1. anatase TiO2 in I41/amd, temperature: 300: HSE06 hybrid DFT κ$_{L}$ along c at room temperature (HSE06, phonon BTE) 6.31 W m⁻¹ K⁻¹ [expt.: TiO2 (I41/amd): thermal conductivity = 4.3 W/(m K) (film, 345 nm, along c, 295 K, time-domain thermoreflectance)]
2. KUS$_{3}$ (potassium uranium sulfide) in Cmcm: HSE06 hybrid DFT computed energy band gap 2.05 eV